formula, space group, system, measured, method, result
InTe, P6_3/mmc, "2D sheet, layer number N = 1", "InTe (P63/mmc): band gap 2.1 eV (film, 1 layer, scanning tunnelling spectroscopy)", LDA (VWN), calculated minimum direct energy gap 1.486 eV
CoNiSi2, Pmc2_1, -, -, r²SCAN, mean atomic volume 11.7 Å³/atom
δ3-MoN, -, "point defect Sn_Mo (site 2 of 2), x_Sn = 12.5%", -, GGA-PBE, electronic density of states near the Fermi level (within about 0.4 eV) 0.481 states/eV per atom
LaOI, P4/nmm, "2D sheet, 2 ML", -, PBE+D3(BJ), electron effective mass m* 0.59 mₑ